Formula; Space group; System; Method; Result; experimental value
Sr₅Ge₃; I4/mcm, tetragonal; -; r²SCAN; magnetization M 0.00 Bohr magnetons per atom; -
(021) UZr₃C₄ surface; Cmmm, orthorhombic; -; RPBE; E_ads(N) from RPBE -0.82 eV; -
MgTi₄N₅; Immm, orthorhombic; -; r²SCAN; incompressibility 268 GPa; -
RbNaO; R3̄m, rhombohedral; -; r²SCAN+rVV10; magnetization M 0.00 Bohr magnetons per atom; -
Sc₃Hf₂N₅; R3̄m, rhombohedral; -; r²SCAN; "G 183 GPa; E-modulus 436 GPa"; -
RhPt; R3̄m, rhombohedral; -; r²SCAN; formation energy per atom 0.00 eV/atom; -
CsPtGa₂; R3̄m, rhombohedral; -; r²SCAN; formation energy per atom -0.49 eV/atom; -
TiW₄N₆; C222₁, orthorhombic; -; r²SCAN; magnetization M 0.00 Bohr magnetons per atom; -
(112̄3) Mg₂Cu₃Ge surface; P6₃/mmc, hexagonal; -; r²SCAN; γ_surf 1.30 J m-2; -
W₅N₈; P6₃/mmc, hexagonal; -; r²SCAN; "calculated density 11.86 g cm⁻³; formation energy ΔE_cp relative to the most competing phases 188 meV atom⁻¹; crystal binding energy relative to isolated atoms 6.37 eV/atom; DOS at E_F 0.10 per eV per atom"; -
(103) YNi₂Si₂ surface; I4/mmm, tetragonal; -; RPBE; "E_ads(H) from RPBE -0.27 eV; E_ads(N) from RPBE -0.72 eV; RPBE adsorption energy difference E_ads(H) − E_ads(N) 0.45 eV"; -
La₂AlRhO₆; R3̄, rhombohedral; -; r²SCAN; formation energy ΔE_cp relative to the most competing phases 18 meV atom⁻¹; -
CaNi(CO3)2; R-3; -; r²SCAN+U+rVV10; incompressibility 114 GPa; -
(111) Co₃Ni surface; Pm3̄m, cubic; -; r²SCAN; adsorption energy of intact H₂S (r²SCAN) -0.51 eV; -
Pd₃As; I4̄, tetragonal; element: H; the filling of voids (a learned potential's choice of filling); number of H atoms inserted per formula unit 0.25; -
ordered Hf₁.₅Ti₁.₅Os₄Sn; Pm3̄m, cubic; -; r²SCAN+rVV10; formation energy per atom -0.52 eV/atom; -
In₂VO₄(AsO₄); Amm2, orthorhombic; element: Li; r²SCAN+rVV10; "avg. E_bind per interstitial Li atom 1.74 eV; average Li insertion potential vs. Li metal 1.74 V; volume increase of the Li-filled structure relative to the unfilled host 1.2 %; number of Li atoms inserted per formula unit 1; decomposition energy after filling with lithium (negative if stable) 104 meV atom⁻¹"; -
(0001) Zr₃₂O₉N₂₇ surface; R3̄m, rhombohedral; -; r²SCAN; γ_surf 0.11 J m-2; -
half-Heusler HfRuSb; -; -; r²SCAN; magnetization M 0.00 Bohr magnetons per atom; -
FeTiTaO₆; Ima2, orthorhombic; -; r²SCAN+U; calculated density 5.80 g cm⁻³; -
Ga8Al7SbAs16; I-42m; -; HSE06; formation energy per atom -0.43 eV/atom; -
Zr₅ZnSb₂; Cmcm, orthorhombic; -; r²SCAN+rVV10; "G 54 GPa; E-modulus 141 GPa"; -
Cs₂Ba₅Nb₆O₂₁; R3̄m, rhombohedral; -; r²SCAN; calculated electronic band gap 2.03 eV; -
Ni₃Ga₂GeO₈; P2₁3, cubic; -; r²SCAN+U; incompressibility 207 GPa; -
PdGaSn; F4̄3m, cubic; -; PBEsol; atomic volume 19.7 Å³ per atom; -
NiInSb2; I-42d; -; HSE06+D3; calculated electronic band gap 0.00 eV; -
Ag2GaAlTe4; I-4; -; G₀W₀@r²SCAN (with r²SCAN's spin-orbit coupling added); "calculated G0W0+SOC direct band gap 1.60 eV; lowest direct bandgap relative to the fundamental bandgap (one-shot GW with spin-orbit interaction) 0.00 eV"; -
Ni₁₅O₁₄; C2/m, monoclinic; -; r²SCAN; formation energy per atom -1.09 eV/atom; -
molybdenum ditelluride; R3m, rhombohedral; -; HSE06+D3; "calculated minimum direct band gap 1.66 eV; calculated band gap in the presence of spin-orbit coupling 0.88 eV; calculated density 8.43 g cm⁻³; formation energy ΔE_cp relative to the most competing phases 8 meV atom⁻¹"; "MoTe2 (P63/mmc): smallest direct gap 1.06 eV (spectroscopic ellipsometry), density 7.7 g/cm³; MoTe2 (phase not stated): band gap 1.0 eV (bulk)"
(101̄1) Pd₂Sn₃ surface; P6₃/mmc, hexagonal; -; r²SCAN; E_vac − E_F 4.40 eV; -
NiMn3Mo2N6; R-3m; neutral N vacancy; r²SCAN; total magnetic moment change ΔM upon vacancy formation 0.03 μ_B; -
Li₄Be₃ZnSb₄; I4̄2m, tetragonal; -; r²SCAN; "G 48 GPa; E-modulus 113 GPa"; -